Simulation summary

Sc$_{3}$Se$_{2}$S$_{2}$ [C2/m] was studied in r2SCAN meta-GGA, where its mean atomic volume equals 21.3 A^3/atom.
Within DFT (PBEsol), Pt2In [P-1] is found to have a mean atomic volume of 16.4 A^3/atom.
Within DFT (PBEsol), Ni2GaAl [Fm-3m] is found to have a mean atomic volume of 11.8 A^3/atom.
Within HSE06 hybrid DFT, strontium manganese antimonide (SrMn$_{2}$Sb$_{2}$) [P$\bar{3}$m1] (remark: not the ground state; doubtful: it relaxed to a cell whose proportions differ from the given one's by over 8%) is found to have a mean atomic volume of 29.6 A^3/atom.
Within rSCAN, RhPt intermetallic [Pmmn] is found to have a mean atomic volume of 14.5 A^3/atom.
barium calcium telluride (Ba$_{3}$CaTe$_{4}$) [Cmmm] (biaxially strained by -1% in the (001) plane) was studied in PET-MAD-S 1.6+D3(BJ) (machine-learned potential), where its mean atomic volume equals 39.6 A^3/atom.
AgPdO2 [Pmmm] was studied in PET-OMAD-S (machine-learned potential), where its mean atomic volume equals 13.4 A^3/atom.
Within r2SCAN+SOC, RhAsSe [P2$_{1}$3] is found to have a mean atomic volume of 17.7 A^3/atom.
Within r2SCAN meta-GGA, NbMoAl intermetallic [Imma] is found to have a mean atomic volume of 16.4 A^3/atom.
Experiment gives Nb (Im-3m) a volume of 17.98 Å³/atom (diffraction). omega-columbium was studied in HISS, where its mean atomic volume equals 18.3 A^3/atom.
Ge2SeTe [R3m] (+2% biaxial strain in the (0001) plane) was studied in rev-vdW-DF2, where its mean atomic volume equals 27.3 A^3/atom.
Experiment gives KH2N (P21/m) a volume of 13.86 Å³/atom (diffraction). Within PET-OMAD-S (machine-learned potential), KH$_{2}$N [Cm] is found to have a mean atomic volume of 13.3 A^3/atom.
Within r2SCAN meta-GGA, Pt3Pd3Ag3In2Ga [Cmm2] is found to have a mean atomic volume of 16.3 A^3/atom.
NaZnSH [R$\bar{3}$m] was studied in MS0, where its mean atomic volume equals 16.6 A^3/atom.
Within DFT (PBEsol), In4AsPSb2 [I-4] is found to have a mean atomic volume of 30.4 A^3/atom.
thallium scandium fluoride (TlScF$_{6}$) [R$\bar{3}$] was studied in r2SCAN meta-GGA (remark: doubtful: two programs disagree under PBEsol), where its mean atomic volume equals 15.3 A^3/atom.